[PET-OMat-S (machine-learned potential)] ordered Sn1.5GeSi0.5N4 (C2/m): formation energy = -0.02 eV per atom
[MACE-MPA-0 (machine-learned potential)] Sr3ZrTi2O9 (P-3m1): formation energy = -3.31 eV per atom
[PET-OMat-S (machine-learned potential)] CeZrNi4 (F-43m): formation energy = -0.35 eV per atom
[DFT-PBE] germanium monosulfide (GeS) (Fm-3m) (remark: doubtful: it includes the strain energy of another functional's geometry): formation energy = -0.22 eV per atom [measured: GeS (Pnma): formation enthalpy -69 kJ/mol, or -0.358 eV/atom (298 K)]
[DFT-r2SCAN] Zr2InB (P63/mmc): formation energy = -0.53 eV per atom
[DFT-PBEsol] VCrSi2 (P21): formation energy = -0.45 eV per atom
[PBE+D3(BJ)] ordered MoSe1.75S0.25 (Cm): formation energy = -0.72 eV per atom
[SCAN] ordered CdSe0.5Te0.5 (P-4m2) (remark: doubtful: it includes the strain energy of another functional's geometry): formation energy = -0.57 eV per atom
[PET-OMat-S (machine-learned potential)] half-Heusler NiScSb (F-43m): formation energy = -0.88 eV per atom
[PW91] ordered Sn0.5Si0.5O2 (C2) (remark: doubtful: it includes the strain energy of another functional's geometry): formation energy = -2.03 eV per atom
[optB88-vdW] tantala (Ta2O5) (Pmm2): formation energy = -3.14 eV per atom [measured: Ta2O5 (phase not stated): formation enthalpy -2090 kJ/mol (298 K)]
[PET-OMat-S (machine-learned potential)] MnOsPtGa (R3m): formation energy = -0.19 eV per atom
[DFT-r2SCAN] Zn2HgSeTe2 (P3m1) (remark: doubtful: it includes the strain energy of another functional's geometry): formation energy = -0.46 eV per atom
[DFT-PBEsol] AuSn3 (P4/mmm): formation energy = 0.08 eV per atom
[LAK] ordered Hf0.25Ti0.5Zr0.25Si (Pmmm) (remark: doubtful: it includes the strain energy of another functional's geometry): formation energy = -0.37 eV per atom
[PBE+D3(BJ)] PbGeCl6 (P312): formation energy = -0.99 eV per atom
[DFT-PBE] V3WS4Se4 (P-6m2) (remark: doubtful: it includes the strain energy of another functional's geometry): formation energy = -0.81 eV per atom
[rSCAN] ordered Ta0.75Nb0.25Ru (I4/mmm) (remark: doubtful: it includes the strain energy of another functional's geometry): formation energy = -0.32 eV per atom
[rev-vdW-DF2] InBNSb (P3m1): formation energy = 0.55 eV per atom
[PET-OMat-S (machine-learned potential)] Pd4In (P-6m2): formation energy = -0.07 eV per atom
[PET-OMAD-S+D3(BJ) (machine-learned potential)] zinc-blende gallium(III) nitride: formation energy = -0.68 eV per atom [measured: GaN (P63mc): formation enthalpy -130 kJ/mol (a quantity whose measured values have been debated)]
[MACE-MPA-0 (machine-learned potential)] FeCo2CSn (P4/mmm): formation energy = -0.01 eV per atom
[r2SCAN+D3(BJ)] H2O (I41/amd): formation energy = -1.07 eV per atom [measured: H2O (ice, P63/mmc): formation enthalpy -70.4 kcal/mol (273 K, at 0 C, from gaseous H2 and O2)]
[DFT-r2SCAN] Li2Mn3VO8 (R-3m) (remark: doubtful: it includes the strain energy of another functional's geometry): formation energy = -2.25 eV per atom